| formula | space group | system | theory | remark | result | measured |
|---|---|---|---|---|---|---|
| CH7Al3O | P-1 | - | rVV10 | - | volumetric mass density 1.157 g cm⁻³; mean nearest-neighbour distance 1.527 angstrom; a-axis length 6.330 angstrom; unit cell dimension b 6.811 angstrom; unit cell dimension c 8.620 angstrom; average Al-site bond length (first coordination sphere) 1.644 angstrom | - |
| WO3 | Pm-3m | - | r2SCAN | - | volumetric mass density 6.973 g cm⁻³; mean nearest-neighbour distance 1.904 angstrom; a-axis length 3.808 angstrom; d_min(W–any atom) 1.904 angstrom | a = 3.772 Å (powder); WO3 (P21/c): density = 7.16 g/cm³ (specific gravity) |
| Ni3O2 | Cmcm | - | r2SCAN | - | volumetric mass density 6.608 g cm⁻³; mean nearest-neighbour distance 1.946 angstrom; a-axis length 2.761 angstrom; unit cell dimension b 9.959 angstrom; unit cell dimension c 7.607 angstrom; average O-site bond length (first coordination sphere) 2.244 angstrom | - |
| Mo4AgGeC2 | P-6m2 | - | r2SCAN | - | volumetric mass density 8.928 g cm⁻³; mean nearest-neighbour distance 2.278 angstrom; a-axis length 3.110 angstrom; unit cell dimension c 13.06 angstrom; mean distance between the silver site and the 12 closest atoms 3.033 angstrom | - |
| MnSe | P6_3/mmc | - | PBEsol | not the ground state | volumetric mass density 6.428 g cm⁻³; mean nearest-neighbour distance 2.590 angstrom; a-axis length 3.758 angstrom; unit cell dimension c 5.657 angstrom; mean distance between the selenium site and the 6 closest atoms 2.590 angstrom | MnSe (cubic, Fm-3m): density = 5.45 g/cm³ (298 K) |
| AsTe | Fm-3m | -0.5% uniaxial strain along [001] | r2SCAN | - | volumetric mass density 6.559 g cm⁻³; mean nearest-neighbour distance 2.937 angstrom; minimum first-shell distance around As 2.937 angstrom; longest As–neighbour distance in the first coordination sphere 2.955 angstrom; mean transverse strain ε_trans 0.093 % | - |
| Pt6FeCo5 | Immm | - | PBEsol | - | volumetric mass density 15.96 g cm⁻³; mean nearest-neighbour distance 2.567 angstrom; a-axis length 4.419 angstrom; unit cell dimension b 5.384 angstrom; unit cell dimension c 13.30 angstrom; mean distance between the platinum site and the 8 closest atoms 2.591 angstrom | - |
| SbGaF6 | R-3 | - | r2SCAN | - | volumetric mass density 4.506 g cm⁻³; a-axis length 5.215 angstrom; unit cell dimension c 14.34 angstrom; mean distance between the antimony site and the 6 closest atoms 2.199 angstrom | - |
| Mo6AlSi | P4/mmm | - | r2SCAN | - | volumetric mass density 8.652 g cm⁻³; mean nearest-neighbour distance 2.728 angstrom; a-axis length 3.857 angstrom; unit cell dimension c 8.136 angstrom; mean distance between the molybdenum site and the 12 closest atoms 2.778 angstrom | - |
| MgAg2SiOSe3 | Cm | - | HSE06 | - | volumetric mass density 4.938 g cm⁻³; mean nearest-neighbour distance 2.150 angstrom; a-axis length 7.544 angstrom; unit cell dimension b 7.820 angstrom; unit cell dimension c 6.975 angstrom; lattice parameter β (conventional cell) 121.6 degrees | - |
| rock-salt ZnPo | - | - | r2SCAN | - | volumetric mass density 8.823 g cm⁻³; mean nearest-neighbour distance 2.956 angstrom; a-axis length 5.911 angstrom; d_min(Zn–any atom) 2.956 angstrom | ZnPo (sphalerite, F-43m): density = 7.2 g/cm³ |
| MgAl2Se4 | Ama2 | - | HSE06 | - | volumetric mass density 3.659 g cm⁻³; mean nearest-neighbour distance 2.397 angstrom; a-axis length 8.039 angstrom; unit cell dimension b 8.099 angstrom; unit cell dimension c 10.99 angstrom | - |
| SrIrO3 | Imma | - | r2SCAN | - | volumetric mass density 8.765 g cm⁻³; mean nearest-neighbour distance 2.101 angstrom; a-axis length 5.528 angstrom; unit cell dimension b 7.902 angstrom; unit cell dimension c 5.688 angstrom; mean distance between the iridium site and the 6 closest atoms 2.025 angstrom | - |
| VWMoPd | P4mm | P4mm order with 43% unlike pairs | r2SCAN | - | volumetric mass density 12.17 g cm⁻³; mean nearest-neighbour distance 2.654 angstrom | - |
| ZrTa3Si2C6 | P3m1 | - | r2SCAN | - | volumetric mass density 7.955 g cm⁻³; mean nearest-neighbour distance 1.992 angstrom; a-axis length 3.318 angstrom; unit cell dimension c 16.68 angstrom; mean distance between the zirconium site and the 4 closest atoms 2.160 angstrom | - |
| SiTe | Imma | - | r2SCAN+D3(BJ) | - | volumetric mass density 4.163 g cm⁻³; mean nearest-neighbour distance 2.451 angstrom; a-axis length 3.823 angstrom; unit cell dimension b 4.063 angstrom; unit cell dimension c 15.99 angstrom; mean distance between the tellurium site and the 2 closest atoms 2.523 angstrom | - |
| Ag2BiSbO4 | C2 | - | r2SCAN | - | volumetric mass density 7.376 g cm⁻³; mean nearest-neighbour distance 2.062 angstrom; unit cell dimension c 5.611 angstrom | - |
| TiIr2 | Pnma | - | r2SCAN | - | volumetric mass density 16.46 g cm⁻³; mean nearest-neighbour distance 2.673 angstrom; a-axis length 5.421 angstrom; unit cell dimension b 3.886 angstrom; unit cell dimension c 8.279 angstrom; d_min(Ir–any atom) 2.672 angstrom | - |
| Ta3Ru3Cu4 | P3m1 | - | r2SCAN | - | volumetric mass density 12.65 g cm⁻³; mean nearest-neighbour distance 2.674 angstrom; a-axis length 2.736 angstrom; unit cell dimension c 22.28 angstrom; mean distance between the ruthenium site and the 12 closest atoms 2.702 angstrom | - |
| CaCuAuSn2 | P1 | - | r2SCAN | - | volumetric mass density 7.825 g cm⁻³; mean nearest-neighbour distance 2.740 angstrom; a-axis length 4.953 angstrom; unit cell dimension b 8.761 angstrom; unit cell dimension c 10.61 angstrom | - |
| Sn2GeZnSe4 | Pm | - | r2SCAN+rVV10 | - | volumetric mass density 5.461 g cm⁻³; mean nearest-neighbour distance 2.553 angstrom; a-axis length 4.798 angstrom; unit cell dimension b 3.967 angstrom; unit cell dimension c 11.06 angstrom; lattice parameter β (conventional cell) 93.38 degrees | - |
| Rh4PtSi2 | R-3m | - | r2SCAN | - | volumetric mass density 10.96 g cm⁻³; mean nearest-neighbour distance 2.444 angstrom; a-axis length 4.017 angstrom; unit cell dimension c 21.56 angstrom; mean distance between the platinum site and the 8 closest atoms 2.680 angstrom | - |
| cubic SrNbO3 | - | - | r2SCAN | - | volumetric mass density 5.760 g cm⁻³; mean nearest-neighbour distance 2.187 angstrom; a-axis length 4.039 angstrom; mean distance between the niobium site and the 6 closest atoms 2.019 angstrom | a = 4.023 Å (cubic perovskite) |
| B2 RuGa | - | -0.75% biaxial strain in the (001) plane | r2SCAN | - | volumetric mass density 10.58 g cm⁻³; mean nearest-neighbour distance 2.592 angstrom; minimum first-shell distance around Ga 2.592 angstrom; longest Ga–neighbour distance in the first coordination sphere 2.592 angstrom; perpendicular strain ε⊥ along the (001) normal 0.816 % | - |
| Cs3SbF6 | R3 | - | HSE06 | - | volumetric mass density 4.341 g cm⁻³; mean nearest-neighbour distance 2.405 angstrom; a-axis length 7.152 angstrom; unit cell dimension c 16.44 angstrom; mean distance between the cesium site and the 6 closest atoms 3.025 angstrom | - |
| Cr7Sn | Pm-3 | - | r2SCAN | - | volumetric mass density 7.937 g cm⁻³; mean nearest-neighbour distance 2.153 angstrom; a-axis length 4.657 angstrom; mean distance between the tin site and the 12 closest atoms 2.680 angstrom | - |
| Hf4Ni4BiSb3 | Pmm2 | - | r2SCAN+D3(BJ) | - | volumetric mass density 10.14 g cm⁻³; mean nearest-neighbour distance 2.563 angstrom | - |
| As2SO2 | P1 | P1 order with 44% unlike pairs | HSE06+D3 | - | volumetric mass density 3.418 g cm⁻³; mean nearest-neighbour distance 1.877 angstrom; a-axis length 5.360 angstrom; unit cell dimension b 6.191 angstrom; unit cell dimension c 6.480 angstrom | - |
| ordered RbK0.5Na0.5CuSb | Pm | - | HSE06 | - | volumetric mass density 3.770 g cm⁻³; mean nearest-neighbour distance 3.029 angstrom; a-axis length 6.499 angstrom; unit cell dimension b 6.171 angstrom; unit cell dimension c 6.864 angstrom; lattice parameter β (conventional cell) 105.0 degrees | - |
| RbLi2InF6 | R-3 | - | r2SCAN | - | volumetric mass density 3.454 g cm⁻³; mean nearest-neighbour distance 2.065 angstrom; a-axis length 5.298 angstrom; unit cell dimension c 19.47 angstrom; mean distance between the rubidium site and the 6 closest atoms 2.797 angstrom | - |
| BaAu2SiS3Se | C2 | C2 order with 50% unlike pairs | HSE06 | - | volumetric mass density 5.910 g cm⁻³; mean nearest-neighbour distance 2.350 angstrom; a-axis length 10.35 angstrom; unit cell dimension b 8.005 angstrom; unit cell dimension c 10.27 angstrom; lattice parameter β (conventional cell) 103.8 degrees | - |
| WPd4 | I4/m | - | r2SCAN | - | volumetric mass density 13.68 g cm⁻³; mean nearest-neighbour distance 2.713 angstrom; a-axis length 6.215 angstrom; unit cell dimension c 3.832 angstrom; mean distance between the palladium site and the 12 closest atoms 2.760 angstrom | - |